crystal	space group	system	experimental value	functional	remark	ΔEf [eV/atom]
HfGeSiO6	P2	-	-	PBEsol	doubtful: it includes the strain energy of another functional's geometry	-2.53
Ga4Al4N7P	Cm, #8	-	-	PET-OMat-S (machine-learned potential)	-	-0.80
RuNi4Si10	R-3m, #166	-	-	SevenNet-0 (machine-learned potential)	-	-0.39
Ge2N2O	Cmc21, #36	-	-	PBE	-	-0.49
SnGeSi6	Cm	Cm order with 67% unlike pairs	-	MS2	doubtful: it includes the strain energy of another functional's geometry	0.11
Y5AlAs6	P-6m2, #187	-	-	AM05	doubtful: it includes the strain energy of another functional's geometry	-1.01
LaAgSb2	P4/nmm, #129	-	-	PBEsol	-	-0.78
Hf3ZrO8	Cmmm	-	-	r2SCAN	-	-3.82
Ba2CaTi3O9	Amm2, #38	-	-	WC	doubtful: it includes the strain energy of another functional's geometry	-3.19
SnSi5	P3m1, #156	-	-	LDA	-	0.10
ordered In0.6Al0.4P	Imm2, #44	-	-	PBE	doubtful: it includes the strain energy of another functional's geometry	-0.40
AlB2P2N	P3m1, #156	-	-	PBE	-	-0.07
CoPd2Si6	Immm, #71	-	-	PBE	doubtful: it includes the strain energy of another functional's geometry	-0.29
ordered In0.25Ga0.75Se	P3m1, #156	-	-	PBE+D3(BJ)	-	-0.52
ordered Ge0.75Si0.25	R3m, #160	-	-	TPSS	-	0.02
Sn4C3Ge	Amm2, #38	-	-	PET-MAD-S 1.6 (machine-learned potential)	-	0.78
ordered Cd0.25Mg0.75S	P3m1, #156	-	-	WC	-	-1.24
FeCoB	Ima2, #46	-	-	MACE-MPA-0 (machine-learned potential)	-	-0.30
In4GaAlSb6	Cm, #8	-	-	PET-OMat-S+D3(BJ) (machine-learned potential)	-	-0.03
Li8SnO6	P63cm, #185	-	-	MACE-MPA-0+D3(BJ) (machine-learned potential)	-	-2.03
ordered In0.5Ga0.5SnO3	R3, #146	-	-	PBEsol	doubtful: it includes the strain energy of another functional's geometry	-1.52
TiAl	P-6m2, #187	-	TiAl (P4/mmm): formation enthalpy = -72.7 kJ/mol, or -0.377 eV per atom	SCAN	doubtful: it includes the strain energy of another functional's geometry	-0.29
ordered Mg0.2Zn0.8O	R3m, #160	-	-	PBE	-	-1.67
Ag3AsO3	R3c	-	-	MACE-MPA-0 (machine-learned potential)	-	-0.63